Computed values

Task: estimate the MACE-MPA-0 (machine-learned potential) result for HoIr2Sn2 [I4/mmm].
Answer: min. optical phonon freq. at Γ (imag. as negative) 64.17 cm^-1

Q: What does PBE give for tetragonal Cd₅S₄Te [I4̄m2]?
A: The formation energy from the elements is -0.58 eV/atom.

Task: estimate the r2SCAN result for monoclinic Co₃Ni₂Si₁₀ [C2/m].
Answer: shortest Co–neighbor distance in the first coordination shell 2.272 Å and maximum first-shell bond length around cobalt 2.319 Å

Task: estimate the SevenNet-0 (machine-learned potential) result for Ba4HgCdSn2 [R-3m].
Answer: min. optical phonon freq. at Γ (imag. as negative) 25.90 cm^-1

Q: What does MS2 give for rhombohedral Al₆TeO₁₂ [R3̄]?
A: The average electron effective mass is 0.52 m_0.

Task: estimate the SCAN result for monoclinic potassium chlorostannate (remark: doubtful).
Answer: orientationally averaged effective hole mass (harmonic average) 2.751 m_0

Q: What does PBEsol give for orthorhombic HfZr₄CN₄ [Imm2]?
A: The cell parameter a is 3.230 Å, the cell length b is 4.563 Å, the lattice constant c is 16.16 Å, the crystallographic density Dx is 8.528 g/cm³ and the ⟨dNN⟩ is 2.266 Å.

Q: What does PBE+U give for monoclinic MnGa₂As₃O₁₂ [C2]?
A: The net magnetic moment μ is 0.22 μ_B/atom.

Task: estimate the PBE result for monoclinic InGaP₂ [Cm].
Answer: formation energy from the elements -0.29 eV/atom

Q: What does PET-OMat-S (machine-learned potential) give for alpha-caustic soda (under biaxial strain of +4.5% in the (001) plane)?
A: The volume is 12.2 A^3/atom.
When unstrained NaOH (P21/m) is measured, the volume is 10.98 Å³/atom (diffraction).

Q: What does optB88-vdW give for trigonal In₂Ga₂N₃As [P3m1] (at 2 gigapascals) (remark: doubtful: the k-mesh, or the interpolation on it, may be too coarse)?
A: The DOS within ~0.2 eV of EF is 0.196 states/eV per atom.

Task: estimate the optB88-vdW result for orthorhombic Cu₆SbAsSe₈ [Amm2] (under biaxial strain of +0.75% in the (001) plane).
Answer: DOS within ~0.4 eV of EF 0.499 states/eV per atom, strain energy 0.503 meV/atom and mean in-plane stress σ∥ (positive = tensile) 0.396 GPa

Q: What does PBE give for W3Ge2Si4 [Cm] (+2.25% biaxial strain in the (001) plane)?
A: The volume is 14.7 A^3/atom.

Q: What does LDA give for orthorhombic Nb₂WCN₂ [Ima2]?
A: The DOS within ~0.4 eV of EF is 0.137 states/eV per atom.

Q: What does PBE give for ZrTiV2O8 [Cm]?
A: The net magnetic moment μ is 0.17 μ_B/atom.

Task: estimate the MEAM (force field) result for L1₁-ordered PtCu (at 6 gigapascals).
Answer: volume 13.4 A^3/atom